hexagonal TiReS4 in #187, pressure: 1 GPa; r²SCAN+rVV10; volume per atom 18.2 Å³/atom
chalcopyrite ZnGeAs2 in #122; PET-OMAD-S (machine-learned potential); volume per atom 22.4 Å³/atom; vs lab value: volume = 22.40 Å³/atom (diffraction)
BaMgC2O6 in R-3m; LAK; volume per atom 12.2 Å³/atom; vs lab value: volume = 12.21 Å³/atom (diffraction)
orthorhombic AuCuSn2 in #44, -0.5% axial strain in the [010] direction; MACE-MPA-0 (machine-learned potential); volume per atom 21.7 Å³/atom